formula & space group & case & theory & remark & result & experiment \\
\hline
orthorhombic CdSb2Sr2 & Cmc2_1 & +1% strain along the [001] axis, no transverse cell relaxation & HSE06 & - & mean distance to the nearest neighbour 3.075 Å; shortest distance from Sb to its first shell of neighbours 2.873 Å; longest distance from Sb to its first shell of neighbours 3.450 Å & - \\
trigonal Ba2H2S & P-3m1 & P = 4.5 GPa & r²SCAN+D3(BJ) & without LO-TO splitting & highest zone-center phonon 849 cm-1 & - \\
ZrTa2C3 & Immm & - & LDA & - & volume 11.3 Å³/atom & - \\
monoclinic AuCMn2 & C2/m & - & HSE06 & - & density of states within about 0.4 eV of the Fermi level 0.274 states/eV per atom; spin polarisation near the Fermi level 3.09 %; largest spin moment on one atom 3.542 μB & - \\
RbHS & Cmcm & at 1.5 GPa & PBEsol & - & static dielectric constant 5.9 & - \\
Cu2TeBr6 & R-3 & - & r²SCAN+D3(BJ) & - & formation energy -0.54 eV/atom & - \\
orthorhombic Al3AsBP3 & Pmm2 & - & ωB97X & - & calculated band gap 5.93 eV & - \\
tetragonal AlNi4Zn3 & I4/mmm & - & LDA & - & density of states within about 0.2 eV of the Fermi level 0.349 states/eV per atom & - \\
orthorhombic dicopper tin trisulfide & Imm2 & - & PBEsol & - & density of states within about 0.2 eV of the Fermi level 0.067 states/eV per atom & - \\
GaPO4 & Cmcm & on the lattice of GaVO4 & PBEsol & - & lowest optical phonon at the zone centre (negative if imaginary) -82.01 cm⁻¹; mean electronic relative permittivity 3.479; long-wavelength refractive index (mean over directions) 1.865 & unstrained GaPO4 (P3121): electronic permittivity = 2.57 (optical); unstrained GaPO4 (quartz type, P3121): refractive index = 1.603 (at 589 nm) \\
Sr4ZnIn & P4/mmm & +2.4% uniaxial strain along [001] & r²SCAN+SOC & - & calculated band gap 0.00 eV & - \\
La5YO9 & P3m1 & - & r²SCAN+rVV10 & - & formation energy -3.75 eV/atom & - \\